Simulation summary

We ran r2SCAN on a (10-13)-oriented surface of InPd$_{2}$La (space group P6$_{3}$/mmc) and found that its surface energy per unit area is 1.01 J/m2.

When Sc$_{6}$TeSe$_{2}$ (space group P2$_{1}$/c) is calculated with r2SCAN, the intraband plasma energy at the r2SCAN level is 1.58 eV, the r2SCAN resistivity of a square wire of width 8 nm at room temperature is 196.8 μΩ-cm, the phonon contribution to the resistivity at 77 K (Ziman formula, r2SCAN meta-GGA) is 34.30 μΩ-cm, the electron momentum relaxation time at room temperature (Drude model) is 9.9 fs, the temperature coefficient of the phonon-limited resistivity at room temperature in r2SCAN is 0.357 % per K and the r2SCAN electrical resistivity anisotropy ratio (max/min) is 2.09.

When MgPr$_{2}$Ge$_{3}$ (space group Pnma) is calculated with r2SCAN (remark: 4f moments left out), the net magnetization is 0.00 μB per atom.

When Ga$_{2}$Ta$_{3}$Hf (space group P-6m2) is calculated with r2SCAN, the elastic shear modulus is 71 GPa and the E is 188 GPa.

We ran r2SCAN on antiperovskite Ca$_{3}$SbN and found that its lattice thermal conductivity along the a axis at room temperature from the Boltzmann transport equation with r2SCAN is 6.62 W/(m·K), its b-axis lattice thermal conductivity at room temperature from the Boltzmann transport equation with r2SCAN is 6.62 W/(m·K), its κ$_{L}$,c(300 K) from DFT (r2SCAN) + phonon BTE is 6.62 W/(m·K), its Λ$_{50}$ at room temperature (phonon BTE, r2SCAN) is 12.4 nm, its κ$_{L}$ (avg., isotopically pure, 300 K, r2SCAN-BTE) is 6.72 W/(m·K) and its fractional four-phonon contribution to the inverse lifetime of heat-carrying phonons at room temperature from Boltzmann transport theory at the r2SCAN level is 12.1 %.

When NbLaSi (space group P4/nmm) is calculated with r²SCAN+rVV10, the net magnetization is 0.00 μB per atom.

We ran r2SCAN on TiBi$_{2}$O$_{5}$ (space group Cmc2$_{1}$) (gap: HSE06, wavelength: 589, thickness: 500) and found that its theoretical Kane parameter E$_{p}$ for the transition across the lowest direct bandgap is 1.17 eV.

When ordered Sb$_{2}$Se$_{1.5}$S$_{1.5}$ (space group P2$_{1}$/m) is calculated with r²SCAN+rVV10, the theoretical E$_{g}$ is 1.17 eV. When Sb2Se1.5S1.5 (alloy, Pnma) is measured, the band gap is 1.33 eV (nanostructure, optical absorption).